GGA-PBEsol gives SnGeO4 (C2/m) (on the lattice of SnSiO4) (remark: doubtful) an orientationally averaged effective hole mass (harmonic average) of 2.509 m₀.
PBE+D3(BJ) gives TiCl4 (P2/c) (same cell size and shape as HfCl4) an average nearest-neighbor distance of 2.268 Å and an average of the 6 shortest interatomic distances from the Ti site of 2.384 Å.
HSE06@PBE gives CdZn2S3 (R3) (+2% biaxial (0001) strain at constant perpendicular cell length) a theoretical lowest direct band-gap energy E_dir of 2.498 eV.
GGA-PBEsol predicts that TiCu (P-6m2) has an average volume per atom of 13.8 Å³/atom. In the lab, TiCu (P4/mmm) shows a volume of 14.08 Å³/atom (diffraction).
AM05 predicts that CeCu2Ge2 (I4/mmm) has an average volume per atom of 16.8 Å³/atom.
PW91 predicts that Na2Te (Fm-3m) (+1.6% uniaxial strain along [111]) has a ΔE vs. the undeformed cell of 0.633 meV/atom and a stress along the uniaxial loading direction (positive for tension) of 0.466 GPa.
AM05 predicts that ZrTi7N8 (P2/m) (remark: doubtful: it includes the strain energy of another functional's geometry) has an E_f of -2.04 eV per atom.
GGA-PBEsol gives ordered Sn0.2Si0.3Ge0.5 (I-4m2) (uniaxially strained by -0.8% along [110]) a lattice parameter along the a axis of 4.059 Å, a lattice parameter c of 28.92 Å, a crystallographic density Dx of 4.774 g/cm³, an average nearest-neighbor distance of 2.459 Å, a shortest Sn nearest-neighbour distance of 2.594 Å and a longest Sn bond length in the first coordination shell of 2.594 Å.
GGA-PBE predicts that YSc2In2N5 (R3m) (under biaxial strain of -3% in the (0001) plane) has a relative change in the (0001) interplanar spacing of 1.596 %.
DFT-LDA predicts that SnTiS4 (P3m1) (remark: doubtful: the gap is so narrow that the bands may be inverted) has a CBM effective mass of 0.69 m₀.
GGA-PBE gives Sb4NCl (P3m1) (remark: doubtful: it includes the strain energy of another functional's geometry) an E_f of 0.24 eV per atom.
GGA-PBEsol gives orthorhombic ZnSiN2 (Pna21) (-2% uniaxial strain along [010]) an orientationally averaged effective hole mass (harmonic average) of 1.060 m₀, a ΔE vs. the undeformed cell of 3.912 meV/atom and a stress along the uniaxial loading direction (positive for tension) of -5.999 GPa.
r²SCAN gives Hf4CN3 (Pm-3m) an average volume per atom of 11.7 Å³/atom.
r²SCAN gives ZrWO5 (I4mm) (same cell size and shape as TiWO5) (remark: doubtful) an orientationally averaged effective hole mass (harmonic average) of 1.518 m₀.
PET-OMAD-S+D3(BJ) (machine-learned potential) predicts that SnPtS4 (P2/m) (under biaxial strain of +2% in the (001) plane) has an average volume per atom of 19.0 Å³/atom.
optB88-vdW gives TiMoS2Se2 (Pm) a density of states within about 0.2 eV of the Fermi energy of 0.608 states/eV per atom.
GGA-PBE predicts that ordered In0.6Ga0.4P0.4As0.6 (R3m) has a lattice parameter along the a axis of 4.185 Å, a lattice parameter c of 51.46 Å, a crystallographic density Dx of 4.917 g/cm³ and an average nearest-neighbor distance of 2.518 Å.
GGA-PBE gives NbCrCN (P3m1) a density of states within about 0.2 eV of the Fermi energy of 0.232 states/eV per atom and an average band velocity magnitude at EF of 2.580 10⁵ m/s.
GGA-PBEsol gives Ba2FeVO6 (Pmm2) a density of states within about 0.2 eV of the Fermi energy of 0.268 states/eV per atom, a spin polarization near the Fermi level of -39.75 % and a maximum site-projected spin moment of 2.911 μ_B.
r²SCAN predicts that Nb8CN7 (C2/m) (uniaxially strained by -0.5% along [100]) has a lattice parameter along the a axis of 10.29 Å, a lattice parameter b of 5.983 Å, a lattice parameter c of 7.569 Å, a crystallographic density Dx of 8.294 g/cm³, an average nearest-neighbor distance of 2.202 Å and a shortest Nb nearest-neighbour distance of 2.200 Å.
GGA-PBEsol predicts that a sheet of HfTiSe2Te2 has an E_vac − EF of 5.04 eV.
HSE06@PBE gives a two-dimensional crystal of Sb2AsPSe8 a theoretical lowest direct band-gap energy E_dir of 1.145 eV.
GGA-PBE predicts that ordered Sn0.5Si0.5S2 (P2) has an E_f of -0.40 eV per atom.
DFT-LDA predicts that CuSn2CdO4 (Pm) has an average volume per atom of 16.2 Å³/atom.
GGA-PBE gives DyCo4C4 (P42/n) an average volume per atom of 9.8 Å³/atom.
PBEsol+SOC predicts that Ru2AsS (Pmm2) has a density of states within about 0.2 eV of the Fermi energy of 0.513 states/eV per atom and an average band velocity magnitude at EF of 3.571 10⁵ m/s.
r²SCAN predicts that Al2BN3 (P3m1) has a theoretical lowest direct band-gap energy E_dir of 5.046 eV.
PET-OMat-S (machine-learned potential) predicts that GeHf5N8 (I-4) has an E_f of -1.27 eV per atom.
GGA-PBE predicts that CuAl3 (R-3m) (under biaxial strain of +1.5% in the (11-20) plane) has an average volume per atom of 15.4 Å³/atom.
SCAN predicts that Ba2NbTiO6 (P4/mmm) (-2% biaxial strain in the (110) plane) has a density of states within about 0.2 eV of the Fermi energy of 0.198 states/eV per atom.
GGA-PBE gives Pb2ZrTiO6 (P4/mmm) a CBM effective mass of 0.77 m₀.
revTPSS gives Na6CS (P-6m2) a density of states within about 0.2 eV of the Fermi energy of 0.210 states/eV per atom.